Mo3Y2Sr3O6N6 (Ia-3) / DFT (r2SCAN) / V/N: 15.3 Å³ per atom
WTeSe (P63mc) / DFT (r2SCAN) / V/N: 24.1 Å³ per atom
Cu5Te4 (R-3m) / r2SCAN+rVV10 / V/N: 21.4 Å³ per atom
IrPbSnGe (P21/c) / DFT (r2SCAN) / V/N: 22.3 Å³ per atom
Al4SiC4 (P63mc) / DFT (r2SCAN) / V/N: 11.2 Å³ per atom; vs observed: volume = 11.20 Å³/atom (298 K, diffraction)
La4O5(O2) (Iba2) / DFT (r2SCAN) / V/N: 17.2 Å³ per atom
CrBe31C16 (I-43m) / DFT (r2SCAN) / V/N: 6.9 Å³ per atom
Al2MgSiN4 (Pmn21) / DFT (r2SCAN) / V/N: 10.5 Å³ per atom
Zr8Ga3Ge11BiTe (Amm2) / DFT (r2SCAN) / V/N: 19.1 Å³ per atom
As2Se3 (P21/m) / r2SCAN+rVV10 / V/N: 23.9 Å³ per atom; vs observed: As2Se3 (P21/c): volume = 25.93 Å³/atom (diffraction)
CuP2O6 (C2/c) / r2SCAN+U+rVV10 / V/N: 11.0 Å³ per atom
Ba4AsTe2Br (I4/mmm) / r2SCAN+rVV10 / V/N: 40.8 Å³ per atom
Ga6ZnNi4Ge2 (R-3m) / DFT (r2SCAN) / V/N: 14.4 Å³ per atom
Sc2TeSe2 (Immm) / r2SCANh / V/N: 27.0 Å³ per atom
W3AlScO12 (P213) / DFT-PBEsol / V/N: 17.6 Å³ per atom
Rb2GaAlF6 (Fm-3m) / r2SCAN+rVV10 / V/N: 15.7 Å³ per atom
BeTa (Fd-3m) / DFT (r2SCAN) / V/N: 13.1 Å³ per atom
Cs2ZnSe2 (C2/m) / r2SCAN+rVV10 / V/N: 43.3 Å³ per atom
ordered Hf0.5Zr0.5O2 (P21) / DFT (r2SCAN) / V/N: 11.3 Å³ per atom
Ti2MgN3 (C2/m) / DFT (r2SCAN) / V/N: 9.6 Å³ per atom
Cu5NiCa6As6 (Amm2) / hybrid DFT (HSE06) / V/N: 20.5 Å³ per atom
NiZrSc (P4/mbm) / DFT (r2SCAN) / V/N: 18.7 Å³ per atom
BeCdO2 (Pna21) / hybrid DFT (HSE06) / V/N: 10.5 Å³ per atom
AlNiLa3O7 (P63) / DFT (r2SCAN) / V/N: 13.8 Å³ per atom
MnLiO2 (I41/a) / r2SCAN+U / V/N: 9.2 Å³ per atom; vs observed: MnLiO2 (Pmmn): volume = 9.17 Å³/atom (diffraction)
Fe8BeBAs4 (I422) / DFT (r2SCAN) / V/N: 12.4 Å³ per atom
Y3Si6N11 (P4bm) / hybrid DFT (HSE06) / V/N: 11.8 Å³ per atom
Al9Co2Cs (P6/mmm) / DFT (r2SCAN) / V/N: 18.1 Å³ per atom
NaZr8TaC8Bi2 (R-3m) / DFT (r2SCAN) / V/N: 15.2 Å³ per atom
Ca6La5InGa18O6S36 (P1) / hybrid DFT (HSE06) / V/N: 21.9 Å³ per atom
SrLiAs (P-6m2) / DFT (r2SCAN) / V/N: 24.1 Å³ per atom; vs observed: SrLiAs (Pnma): volume = 23.13 Å³/atom (295 K, diffraction)
AlGaCu2S4 (I-4) / DFT (r2SCAN) / V/N: 18.4 Å³ per atom